Calculated properties

compound  symmetry  system  theory  remark  volume [Å³ per atom]  experimental value
B2 NbRu  Pm-3m, no. 221  -  PET-OMat-S (machine-learned potential)  -  16.1  volume 16.14 Å³/atom (diffraction)
C14H8Hg2I4S6  P-1  +1.5% biaxial strain in the (001) plane  HSE06+D3  -  19.3  unstrained C14H8Hg2I4S6 (P-1): volume 17.91 Å³/atom (100 K, diffraction)
V<sub>2</sub>Ti<sub>2</sub>O<sub>7</sub>  Fd-3m, no. 227  -  N12  -  9.8  -
C12H8N2O4  P-1  -  rVV10  -  9.3  volume 9.78 Å³/atom (298 K, diffraction)
ScMnPd<sub>6</sub>  P4/mmm, no. 123  -  PET-OMat-S (machine-learned potential)  -  15.6  -
LiNaAl<sub>2</sub>Se<sub>4</sub>  Fmm2, no. 42  -  PET-OMAD-S (machine-learned potential)  -  24.6  -
LaLuCu2O6  R32  -  r²SCAN-L  -  11.1  -
LiBaBiICl<sub>5</sub>  P1, no. 1  -  PET-OMat-S (machine-learned potential)  -  32.7  -
alpha-oxygen (O)  -  under uniaxial strain of +2% in the [010] direction  r²SCAN+D3(BJ)  doubtful: two programs disagree under rVV10  18.0  -
Ge<sub>3</sub>As<sub>2</sub>Sb  C2/m, no. 12  (001)-plane biaxial strain: -1.5%  PBEsol+D3  doubtful: it relaxed to a cell whose proportions differ from the given one's by over 8%  23.3  -
Ni<sub>5</sub>Cu<sub>7</sub>  P3m1, no. 156  under 1.5 GPa  r²SCAN  -  11.0  -
Mn<sub>3</sub>Al<sub>2</sub>Ge  Cmmm, no. 65  -  r²SCAN  -  13.3  -
NpPt<sub>2</sub>  Fd-3m, no. 227  -  GGA-PBEsol  -  18.1  -
NpAu<sub>2</sub>Ge<sub>2</sub>  I4/mmm, no. 139  under uniaxial strain of +0.75% in the [100] direction  r²SCAN  not the ground state; doubtful: the cells may be in different spin or electronic states, so their differences needn't come from the stated change  20.1  -
Ta<sub>7</sub>W  Cmmm, no. 65  under uniaxial strain of +1% in the [100] direction  GGA-PBEsol  -  17.4  -
InCuFe<sub>2</sub>Te<sub>4</sub>  I-42m, no. 121  -  GGA-PBEsol  -  27.2  -
TaNbRu3  I4mm  -  PET-MAD-S 1.6 (machine-learned potential)  -  15.7  -
Ge<sub>4</sub>RuP<sub>4</sub>  P1, no. 1  under uniaxial strain of -1.5% in the [100] direction  GGA-PBEsol  -  17.9  -
Pb<sub>6</sub>GeSi<sub>5</sub>  P3m1, no. 156  -  PET-MAD-S 1.6 (machine-learned potential)  -  30.3  -
C<sub>3</sub>F<sub>6</sub>  P-1, no. 2  under 4 GPa  rVV10  -  10.4  -
CaZrPb<sub>2</sub>O<sub>6</sub>  P4mm, no. 99  -  SCAN  -  14.9  -
ZrCuAl  Imma, no. 74  -  MACE-MPA-0 (machine-learned potential)  -  16.3  -
C2N4O4S3  C2/c  -  PET-OMAD-S+D3(BJ) (machine-learned potential)  -  14.6  volume 15.61 Å³/atom (293 K, diffraction)
wurtzite CdO  P63mc  -  r²SCAN  -  16.5  CdO (Fm-3m): volume 12.94 Å³/atom (diffraction)
VSb<sub>3</sub>N<sub>5</sub>  Cm, no. 8  -  GGA-PBEsol  -  15.2  -
BaPbUCoO<sub>6</sub>  P4/nmm, no. 129  -  r²SCAN  -  14.9  -
CuAgAl<sub>2</sub>S<sub>3</sub>Te  Pm, no. 6  -  PET-OMat-S (machine-learned potential)  -  22.7  -
Nb<sub>5</sub>Ni  Cmmm, no. 65  under uniaxial strain of +2% in the [001] direction  GGA-PBEsol  -  16.4  unstrained Nb5Ni (Fd-3m): volume 16.44 Å³/atom (diffraction)
TiCu<sub>2</sub>Al  P6<sub>3</sub>/mmc, no. 194  (0001)-plane biaxial strain: -1.5%  PET-OMat-S (machine-learned potential)  -  13.8  unstrained TiCu2Al (Fm-3m): volume 13.66 Å³/atom (diffraction)
cubic Laves phase CaRh<sub>2</sub>  -  -  BLYP  -  18.9  -
InSb  Pmna, no. 53  under uniaxial strain of +3% in the [001] direction  HSE  -  28.4  unstrained InSb (F-43m): volume 33.85 Å³/atom (diffraction)
SrPtBr<sub>6</sub>  R-3, no. 148  -  PET-OMat-S (machine-learned potential)  -  32.2  -